DFT results

formula, space group, system, theory, remark, result, experimental value
rhombohedral AgAl, R-3m, "(11-20)-oriented surface, 7.4 Å film", EAM (force field), -, surface energy 1.1 J/m², -
beta-manganese dioxide, P42/mnm, -, DFT-PBE, not the ground state, volume 10 Å³ per atom, volume = 9.26 Å³/atom (diffraction)
monoclinic Mo2S2Sb, P21/m, -, SCAN, -, density of states within about 0.4 eV of the Fermi level 0.305 states/eV per atom, -
monoclinic Ba2LaNbO6, C2/m, "neutral vacancy on the O sublattice (VO) (3-fold site), 30-atom cell, from the pure elements", WC, doubtful: it includes the strain energy of another functional's geometry, formation energy 6.4 eV, -
orthorhombic CN2NbZr2, Imm2, "(010)-oriented surface, 4.5 Å film", DFT-PBEsol, -, work function 2.8 eV, -
monoclinic HfO8TiV2, Cm, -, PBEsol0, doubtful, theoretical widest gap near the Fermi level 3.446 eV, -
trigonal GaInN2, P3m1, "(11-20)-oriented surface, 8.4 Å film", HSE06@PBE, -, theoretical smallest direct gap 1.678 eV, "In0.5Ga0.5N (alloy, wurtzite, P63mc): band gap = 1.75 eV (film, 295 K, optical absorption)"
triclinic MoSi8TiW2, P-1, -, rVV10, -, density of states within about 0.4 eV of the Fermi level 0.286 states/eV per atom, -
orthorhombic Si2TiZr, Pmc21, "(010)-oriented surface, 10.3 Å film", DFT-PBE, -, work function 3.7 eV, -
PtNiGe2, Pmn21, "(100) surface, 7.3 Å film", DFT-PBE, -, surface energy 1.2 J/m², -
wurtzite gallium arsenide, P63mc, "(10-10)-oriented surface, 13.9 Å film", HSE06@PBE, -, ionization potential 5.2 eV, GaAs (F-43m): ionisation energy = 5.5 eV (photoemission threshold)
berndtite (tin disulfide), P-3m1, "isolated sheet, 2 layers", PBE+D3(BJ), -, mean distance to the nearest neighbour 2.580 Å; height between the outermost atoms 8.793 Å; mean spacing of the layers 5.831 Å, -
monoclinic yttrium tantalate (YTaO4), P21/c, "(010)-oriented surface, 7.4 Å film", DFT-PBEsol, -, mean distance to the nearest neighbour 1.964 Å; distance between the film's outermost nuclei 7.052 Å; shortest distance between two atoms 1.857 Å, -
hexagonal AlGaIn2O6, P-6m2, "neutral vacancy on the O sublattice (VO) (next to 1 Al), 30-atom cell", PBE0@PBE, -, theoretical widest gap near the Fermi level 1.755 eV; theoretical gap between filled and empty levels 1.635 eV, -
trigonal IPdPtSb, P3m1, "(11-20)-oriented surface, 6.3 Å film", DFT-PBE, -, surface energy 0.3 J/m², -
hexagonal HfMoN2, P-6m2, "(11-20)-oriented surface, 8.8 Å film", AM05, -, work function 4.0 eV, -
trigonal C2GeSi3, P3m1, -, DFT-PBEsol, -, volume 14 Å³ per atom, -
wurtzite silicon carbide, -, "(10-10)-oriented surface, 5.3 Å film, hydrogen-capped", RPBE, -, theoretical band gap 3.5 eV, "bulk SiC (2H, P63mc): band gap = 3.3 eV (indirect)"
orthorhombic Al2NiPt, Pmn21, -, LDA (VWN), -, density of states within about 0.2 eV of the Fermi level 0.355 states/eV per atom, -
CaF2, Fm-3m, "neutral F vacancy, 24-atom cell, Ca-rich", MACE-MPA-0 (machine-learned potential), -, formation energy 0.5 eV, -
tetragonal C2HfZr, P4/mmm, "neutral vacancy on the Zr sublattice (VZr), 32-atom cell", DFT-PBE, -, density of states within about 0.4 eV of the Fermi level 0.257 states/eV per atom, -
carbon (C), -, "substitutional F (FC) in a sheet, under +3.2% of biaxial strain in its plane, 1 in 32", HSE03, doubtful, theoretical widest gap near the Fermi level 0.759 eV, -
KH2OBr2Cl, Pc, -, DFT-PBEsol, doubtful: the cell and its end members may not have kept one structure, energy of mixing from KH2OBr3 and KH2OCl3 in the Pc structure 29.73 meV/atom, -
cubic Li3Zn, Fm-3m, "Sn substitutional on Zn (SnZn), 1 in 8", MACE-MPA-0 (machine-learned potential), -, substitution energy -1.2 eV, -